Crystal  Space group  Case  expt.  Method  Remark  Result
LuOAt  P2₁/m, no. 11  -  -  r2SCAN+D4  -  formation energy -2.67 eV atom⁻¹
TmPt4Al  I4/mmm  -  -  DFT (PBEsol)  -  formation energy -1.10 eV atom⁻¹
Hf₂O  P3̄m1, no. 164  -  -  PBEsol with the coupling to phonons  -  γ 2.28 mJ/(mol K²)
BaMgHg  P4/nmm, no. 129  -  -  r2SCAN meta-GGA  -  net magnetization 0.00 Bohr magnetons per atom
SrAu₂  Imma, no. 74  -  -  r2SCAN, for the best-conducting or the mean polarisation  above a zero of ε1 at 1.64 eV that is too damped to count  lowest plasmon energy for the electric field along the most conductive direction or averaged over directions 7.24 eV
LiCa2Ga  Fm-3m  -  -  r2SCAN meta-GGA  -  resistivity ρ at 300 K 75.4 μΩ-cm
Rb₂Li₂TiS₄  C222, no. 21  -  -  HSE06 hybrid DFT  -  mean atomic volume 25.9 A^3/atom
CsRb₂  P6₃/mmc, no. 194  wavelength: 633, thickness: 10  -  r2SCAN, for the best-conducting or the mean polarisation  -  lowest plasmon energy for the electric field along the most conductive direction or averaged over directions 3.21 eV
NaN₃  Pmmn, no. 59  -  -  HSE06 hybrid DFT  -  calculated Eg 5.67 eV
fluorite-type MgF₂  -  -  MgF2 (P42/mnm): density = 3.18 g/cm³ (Irtran-1)  r2SCAN+U  -  density 3.47 g cm⁻³
BaGa₂Te₄  Cccm, no. 66  -  -  r2SCAN+rVV10  -  conduction-band effective mass 0.26 m0
IBr₃Cl₂  C2/c, no. 15  -  -  rev-vdW-DF2  -  calculated Eg (direct) 1.14 eV
BaAu2H  P-6m2  -  -  r2SCAN meta-GGA  -  resistivity ρ at 300 K 20.8 μΩ-cm
SrCrF₆  P1̄, no. 2  -  SrCrF6 (R-3m): volume = 12.52 Å³/atom (diffraction)  r2SCAN+U  -  mean atomic volume 12.3 A^3/atom
1T-Ta₂CS₂  -  -  -  DFT (PBEsol)  -  logarithmic average phonon frequency ω_log 18.9 meV; London magnetic penetration depth of the defect-free crystal 61 nm; ξ_clean 470 nm; relative spread of the superconducting gap Δk across the Fermi surface 50 %; twice the first moment of the Eliashberg function α²F(ω) 506 meV²
ZnB₂N₂  P3̄m1, no. 164  -  -  r2SCAN+rVV10  -  photon-energy span of the optically clear window above the lowest-lying plasmon mode 0.32 eV; spectral bandwidth of optical hyperbolicity 1.46 eV; CIELAB chroma C*ab 21; lightness L* 52; redness (a*) -8; CIE 1976 colour parameter b* -20
Ca3Lu2Hf3O12  Ia-3d  -  -  r2SCAN meta-GGA  -  net magnetization 0.00 Bohr magnetons per atom
FeGa₄As₄Se  Cm, no. 8  -  -  r2SCAN+rVV10  -  net magnetization 0.00 Bohr magnetons per atom
KTaTe₂  P6̄m2, no. 187  -  -  r2SCAN meta-GGA  -  conduction-band effective mass 0.76 m0
PbPo(BO3)2  R-3  -  -  an optimally tuned hybrid (PBE-based)  -  tuned percentage of short-range HF exchange 26.0 %; Wannier spread Ω of the orbital used for tuning 0.95 Å²
matlockite-type CaHBr  -  -  -  r2SCAN meta-GGA  -  clamped-ion permittivity ε∞ computed with the r2SCAN functional 3.74
Li₂Tm₂Zn₁₅  R3̄m, no. 166  -  -  r2SCAN meta-GGA  -  mean atomic volume 15.3 A^3/atom
Na2BaP2  I4/mmm  -  -  r2SCAN meta-GGA  -  lightest principal electron mass 0.40 m0; largest principal value of the conduction-band effective mass tensor 0.64 m0; electron density-of-states effective mass 0.44 m0; energy separation to the next conduction band at the CBM 0.35 eV; closest approach in energy of the next band to the lowest conduction band in the vicinity of the CBM 0.27 eV; abs(Ec↑ − Ec↓) 0.00 eV
GaSi3P  R3m  -  -  r2SCAN meta-GGA  -  net magnetization 0.00 Bohr magnetons per atom
Ga₂I₃  R3̄, no. 148  -  -  r2SCAN+rVV10  -  density 4.62 g cm⁻³; E_compound − E_competing phases 13 meV/atom; atomization energy per atom 2.52 eV atom⁻¹
RaAu  Cmcm, no. 63  -  -  DFT (PBEsol)  -  density 10.26 g cm⁻³; D(EF) 0.60 per eV per atom
LiAlSi₂S₆  Fdd2, no. 43  -  -  r2SCAN meta-GGA  -  formation energy -0.98 eV atom⁻¹
BiZnO₃  R3, no. 146  -  -  r2SCAN meta-GGA  -  density 8.36 g cm⁻³; E_compound − E_competing phases 61 meV/atom; atomization energy per atom 3.71 eV atom⁻¹
ReP  Pnma  -  -  r2SCAN meta-GGA  -  mean atomic volume 13.7 A^3/atom
Na2PdTe2  Cmc21  -  -  r2SCAN meta-GGA  -  density 4.92 g cm⁻³; E_compound − E_competing phases 15 meV/atom; atomization energy per atom 2.97 eV atom⁻¹
ZnZrNI₃  Pmmn, no. 59  -  -  DD-RSH-CAM with spin-orbit coupling  -  calculated Eg 2.35 eV
Ta8Nb  I4/mmm  -  -  r2SCAN meta-GGA  -  net magnetization 0.00 Bohr magnetons per atom